Calculated properties

[PBE+D3(BJ)] zinc-blende boron monophosphide, under uniaxial strain of +0.75% in the [111] direction: V/N = 11.5 A^3/atom; vs experiment: unstrained BP (F-43m): volume = 11.77 Å³/atom (diffraction)
[PBEsol] MgZnO2 in P-6m2, [1-100] axis strained by +2%, remaining dimensions unchanged: wavenumber of the lowest-lying optical phonon at the Brillouin zone centre (negative if imaginary) = 193.6 cm-1
[PBE] tetra-auricupride (AuCu): density of states within about 0.2 eV of the Fermi energy = 0.313 states/eV per atom, mean Fermi speed = 10.98 10⁵ m/s
[r²SCAN] α-elemental tin, (110) biaxial strain, ε = +1.5%: density of states within about 0.2 eV of the Fermi energy = 0.042 states/eV per atom, E_strain = 4.274 meV atom⁻¹, average in-plane normal stress (+ tensile, − compressive) = 1.250 GPa
[PBEsol] Mg2Ge (dimagnesium germanide) in I4/mcm: calculated VBM–CBM gap = 0.00 eV; vs experiment: Mg2Ge (antifluorite, Fm-3m): band gap = 0.54 eV (298 K)
[PET-MAD-S 1.6 (machine-learned potential)] B2NP in P-4m2, under uniaxial strain of +4.5% in the [001] direction: V/N = 9.0 A^3/atom
[r²SCAN] Li3Au in Fm-3m, under uniaxial strain of -3% in the [001] direction: density of states within about 0.2 eV of the Fermi energy = 0.298 states/eV per atom, mean Fermi speed = 7.985 10⁵ m/s, Drude plasma energy ħω_p averaged over directions = 6.110 eV, intraband plasma frequency ωp (E ∥ ab) = 6.154 eV, unscreened plasma frequency along c = 6.020 eV, E_strain = 0.546 meV atom⁻¹
[PBEsol] BaMg2Bi2 in P-3m1: bulk modulus B = 35 GPa
[PBE] Mo2RhAl5 in P4/mmm: V/N = 15.2 A^3/atom
[LDA] half-Heusler ScNiSb in F-43m, -2.4% uniaxial strain along [001]: E_strain = 6.907 meV atom⁻¹, σ_uniaxial (tensile > 0) = -5.313 GPa
[AM05] fcc Ir in Fm-3m: density of states within about 0.2 eV of the Fermi energy = 0.906 states/eV per atom, mean Fermi speed = 7.978 10⁵ m/s, Hill shear modulus = 249.9 GPa, VRH-averaged elastic modulus E = 618.0 GPa, C11 = 654.6 GPa, C12 = 259.3 GPa; vs experiment: shear modulus = 209 GPa (fcc), Young's modulus = 517 GPa, C11 = 590 GPa (fcc), C12 = 242 GPa (single crystal, 300 K)
[PET-OMAD-S (machine-learned potential)] OsAl in Pm-3m: isotropic aggregate VP = 5.359 km/s, vt (polycrystal) = 2.891 km/s, Debye temperature from elastic wave velocities = 404.5 K
[PET-OMAD-S (machine-learned potential)] HfAlCN in P3m1: V/N = 11.0 A^3/atom
[r²SCAN] β-PdCu: Drude plasma energy ħω_p averaged over directions = 5.983 eV, orientation-averaged ρλ product = 9.781 10⁻¹⁶ Ω m², Voigt-Reuss-Hill Poisson ratio ν_VRH = 0.368
[PBE] cubic boron nitride, under uniaxial strain of +3% in the [110] direction: V/N = 6.1 A^3/atom; vs experiment: unstrained BN (F-43m): volume = 5.91 Å³/atom (diffraction)
[PBE] TaAl3 (tantalum trialuminide) in P4/mmm: density of states within about 0.2 eV of the Fermi energy = 0.403 states/eV per atom, mean Fermi speed = 5.984 10⁵ m/s
[PET-MAD-S 1.6 (machine-learned potential)] CaCuN in P63/mmc: wavenumber of the lowest-lying optical phonon at the Brillouin zone centre (negative if imaginary) = 120.0 cm-1
[GW (G0W0 from PBE)] cubic cadmium(II) telluride, (001) biaxial strain, ε = +1%: calculated direct gap Eg,dir = 1.348 eV; vs experiment: unstrained CdTe (zincblende, F-43m): band gap = 1.56 eV (300 K)
[PET-OMAD-S (machine-learned potential)] LiBSiO4 in I-4, (001) biaxial strain, ε = -0.8%: V/N = 9.4 A^3/atom; vs experiment: unstrained LiBSiO4 (I-4): volume = 9.29 Å³/atom (diffraction)
[LDA] SrGaGeH in P3m1, under biaxial strain of +1.5% in the (0001) plane, other dimensions fixed (remark: doubtful: the gap is so narrow that the bands may be crossed or inverted): calculated direct gap Eg,dir = 0.066 eV
[PBEsol] GeIn in Pm-3m: calculated VBM–CBM gap = 0.00 eV
[PET-OMAD-S (machine-learned potential)] cubic diamond (carbon), pressurized to 8 GPa: isotropic aggregate VP = 17.46 km/s, vt (polycrystal) = 11.57 km/s, Debye temperature from elastic wave velocities = 2134 K; vs experiment: C (diamond, Fd-3m) at ambient pressure: longitudinal speed of sound = 17.5 km/s, transverse speed of sound = 12300 m/s, Debye temperature = 2200 K (approximate value)
[LDA] rhombohedral YOF in R-3m: electron effective mass m* = 1.33 m_0
[PBEsol] InAl2As3 in I-4m2, with the lattice vectors of GaAl2As3: mean nearest-neighbor separation = 2.439 Å, ⟨dNN⟩ (In site, 4-fold coordination) = 2.553 Å
[PBEsol] NaLi2Bi in Fm-3m: formation enthalpy = -0.52 eV/atom
[PBEsol] 3R-LaCuO2: C33 = 205.5 GPa, C44 = 10.66 GPa, Voigt-Reuss-Hill Poisson ratio ν_VRH = 0.387, isotropic aggregate VP = 5.146 km/s, vt (polycrystal) = 2.211 km/s, Debye temperature from elastic wave velocities = 285.5 K
[GW (G0W0 from PBE)] B1 strontium sulphide, pressurized to 8 GPa: calculated direct gap Eg,dir = 3.993 eV; vs experiment: SrS (NaCl structure, Fm-3m) at ambient pressure: smallest direct gap = 4.83 eV (2 K, at X)
[MACE-MPA-0 (machine-learned potential)] NaCl-type barium sulphide, pressurized to 4 GPa: V/N = 31.2 A^3/atom; vs experiment: BaS (Fm-3m) at ambient pressure: volume = 32.58 Å³/atom (diffraction)
[PET-OMAD-S (machine-learned potential)] RuCoAl2 in P4/mmm: Hill shear modulus = 110.9 GPa, VRH-averaged elastic modulus E = 278.7 GPa, C11 = 304.7 GPa, C12 = 129.6 GPa, C13 = 132.6 GPa, C33 = 316.4 GPa
[PET-OMat-S (machine-learned potential)] rhombohedral aluminium carbide, under biaxial strain of -2.4% in the (0001) plane, other dimensions fixed (remark: without LO-TO splitting): highest-frequency Γ mode without LO–TO splitting = 837 cm-1; vs experiment: unstrained Al4C3 (R-3m): highest zone-centre phonon = 864.4 cm⁻¹ (powder, Raman)
[CHGNet 0.3.0 (machine-learned potential)] AuGa2 in Fm-3m, under uniaxial strain of +1.5% in the [001] direction: V/N = 20.0 A^3/atom; vs experiment: unstrained AuGa2 (Fm-3m): volume = 18.57 Å³/atom (diffraction)
[PBEsol] epsilon-trinickel nitride: ρ(300 K) = 26.2 μΩ·cm; vs experiment: Ni3N (hexagonal, P6322): resistivity = 75 μΩ cm